Simulation summary

zinc-blende indium antimonide (No. 216), +2.4% uniaxial strain along [001] by PET-OMat-S (machine-learned potential) → mean atomic volume 36.7 A^3/atom; vs experiment: unstrained InSb (F-43m): volume 33.85 Å³/atom (diffraction)
LaO8ScTa2 (No. 5), -2% biaxial strain in the (100) plane by GW (G0W0 from HSE06) → theoretical E_gap 5.96 eV
Cr2MoFe (Fm-3m) by LDA (remark: not the ground state; doubtful) → Fermi-surface average of vF 1.796 10⁵ m/s
CSi7 (No. 8) by GGA-PBEsol (remark: without LO-TO splitting) → highest phonon wavenumber at q = 0 (without LO–TO splitting) 725 cm^-1
CaCu2O4 (No. 53) by GGA-PBEsol → GH 37.47 GPa, polycrystalline Young's modulus (Hill) 98.05 GPa, VRH Poisson's ratio 0.308, polycrystalline P-wave velocity 5.458 km/s, transverse elastic wave velocity in the polycrystal 2.874 km/s
ottemannite (tin sesquisulfide), +1.5% uniaxial strain along [010], other dimensions held by PBEsol0 → theoretical E_gap 1.94 eV; vs experiment: unstrained Sn2S3 (Pnma): band gap 1.14 eV (powder, optical measurement)
ordered Cd0.25Zn0.75Se (No. 215), on the lattice of MgZn3Se4 by TASK → theoretical E_gap 2.61 eV; vs experiment: Cd0.25Zn0.75Se (alloy, F-43m): band gap 2.46 eV (film, 15 K, photoluminescence)
CoNbSi2 (No. 129) by HSE → ΔHf -0.47 eV atom⁻¹
cubic antiperovskite Mg3NSb, at 10 GPa by MACE-MPA-0+D3(BJ) (machine-learned potential) → mean atomic volume 14.7 A^3/atom
La2PtAu (P4/mmm) by GGA-PBEsol (remark: doubtful) → electronic DOS in a window of about ±0.2 eV centered on the Fermi energy 0.999 states/eV per atom, Fermi-surface average of vF 4.157 10⁵ m/s
Mg2PtO4 (Cmmm) by HSE → theoretical direct band gap 3.772 eV
ordered AlAs0.8Sb0.2 (No. 82), +1.6% uniaxial strain along [001] by GGA-PBEsol → mean atomic volume 24.2 A^3/atom
perovskite gadolinium scandate, -2% uniaxial strain along [001] by GGA-PBEsol → longest Gd–neighbour distance in the first coordination sphere 2.854 Å, average lateral strain 0.639 %
ordered BeCd0.25Zn0.75Se2 (No. 156) by GGA-PBEsol → directionally averaged long-wavelength refractive index 2.593
AgCdCsO2 (No. 12) by CAM-B3LYP → lowest zone-centre optic mode frequency (negative when imaginary) 20.24 cm^-1
FeO7P2Zn (No. 1) by SCAN (remark: doubtful: it includes the strain energy of another functional's geometry) → ΔHf -2.20 eV atom⁻¹